First-principles data

formula  symmetry  case  theory  remark  result  experimental value
ordered Cd0.5Hg0.5S0.5Te0.5  P3m1  (0001)-plane biaxial strain: -0.8%  GGA-PBE  -  energy relative to the unstrained cell 0.874 meV/atom; mean in-plane stress, positive in tension -0.555 GPa  -
ordered Al2.5In1.5PSb2Bi  Cm  -  GGA-PBE  -  volume 30.8 Å³ per atom  -
rock-salt ScN  Fm-3m  +4.5% biaxial strain in the (001) plane, other dimensions held  SevenNet-0 (machine-learned potential)  -  energy relative to the unstrained cell 56.69 meV/atom; mean in-plane stress, positive in tension 16.57 GPa  -
CdZnTe2  P-4m2  -1.2% biaxial strain in the (110) plane  PBE0@PBE  -  theoretical band gap 2.40 eV  -
TaNbAl6  P4/mmm  -  revTPSS  -  density of states within about 0.2 eV of the Fermi level 0.128 states/eV per atom  -
Ta3Fe2Ge  Fd-3m  -  GGA-PBE  -  magnetic moment 0.17 μB per atom  -
ordered GaP0.5As0.5  Cm  -1.6% axial strain in the [001] direction  GGA-PBEsol  -  volume 21.2 Å³ per atom  -
Hf2CaPbO6  P4/mmm  -  B3LYP  -  theoretical smallest direct gap 5.093 eV  -
V4CP2  P-62m  -  GGA-PBE  -  lattice constant a 9.540 Å; lattice constant c 3.156 Å; density 5.561 g/cm³; mean distance to the nearest neighbour 2.132 Å; shortest distance from C to its first shell of neighbours 2.014 Å; longest distance from C to its first shell of neighbours 2.094 Å  a = 9.567, c = 3.166 Å (X-ray diffraction)
WCo3PtFe3  P-4m2  -  r²SCAN  -  density of states within about 0.2 eV of the Fermi level 0.630 states/eV per atom; spin polarisation near the Fermi level -50.63 %; largest spin moment on one atom 2.886 μB  -
HfZrN2  P-6m2  -  GGA-PBE  -  formation energy -1.72 eV per atom  -
MgF2  P3121  -  GGA-PBEsol  -  theoretical smallest direct gap 6.587 eV  MgF2 (P42/mnm): optical gap 11.8 eV (single crystal)
ScB3P4  Amm2  -  MACE-MPA-0 (machine-learned potential)  doubtful: it includes the strain energy of another functional's geometry  formation energy 0.20 eV per atom  -
rock-salt AgCl  Fm-3m  -  GGA-PBEsol  -  volume 20.2 Å³ per atom  volume 21.33 Å³/atom (diffraction)
Ti3Sr2BaO9  P-3m1  (0001)-plane biaxial strain: +1%  GGA-PBEsol  -  hole mass (harmonic mean over directions) 1.152 m_e; energy relative to the unstrained cell 2.576 meV/atom; mean in-plane stress, positive in tension 3.673 GPa  -
ZrSi2O6  C2  -1% axial strain in the [100] direction  GLLB-SC  doubtful  hole mass (harmonic mean over directions) 6.616 m_e  -
NbAlSr2O6  P4/mmm  in the Sr2FeNbO6 lattice  GGA-PBEsol  -  theoretical band gap 0.54 eV  -
tetragonal WSi2  I4/mmm  (001)-plane biaxial strain: -2%  GGA-PBE  -  lattice constant a 3.164 Å; lattice constant c 7.927 Å; density 10.05 g/cm³; mean distance to the nearest neighbour 2.595 Å; shortest distance from W to its first shell of neighbours 2.595 Å; longest distance from W to its first shell of neighbours 2.648 Å  unstrained WSi2 (C11b, I4/mmm): density 9870 kg/m³, or 9.87 g/cm³; unstrained WSi2 (tetragonal, I4/mmm): a = 3.212, c = 7.88 Å
MgCd2CuO4  P3m1  -  GGA-PBE  -  density 5.460 g/cm³; mean distance to the nearest neighbour 2.042 Å; lattice constant a 3.428 Å; lattice constant c 11.26 Å; mean distance from the Cu site to its 4 nearest neighbours 2.019 Å  -
orthorhombic SnSrO3  Pnma  +2% axial strain in the [010] direction  PBE0  -  theoretical band gap 3.75 eV  unstrained SnSrO3 (Pnma): band gap 3.9 eV (powder, 295 K, UV-Vis-NIR reflectance)
In5S5Cl  P21/m  (001) biaxial strain, ε∥ = +2.25%, ε⊥ = 0  GGA-PBE  doubtful: the k-points may have missed a band edge, or a crossing of bands  hole mass (harmonic mean over directions) 0.998 m_e  -
TiN  P63/mmc  -  revTPSS  -  density of states within about 0.2 eV of the Fermi level 0.350 states/eV per atom  -
MnNiAl2  P4/mmm  -  DFT-LDA  -  magnetic moment 0.53 μB per atom  Ni0.5Mn0.5Al (alloy, Pm-3m): saturation moment per atom 0.385 μB (4 K, vibrating sample magnetometry)
C14 Mn2Zr  P63/mmc  -  MACE-MPA-0 (machine-learned potential)  -  formation energy -0.23 eV per atom  formation enthalpy -0.256 eV/atom (powder, high-temperature direct synthesis calorimetry)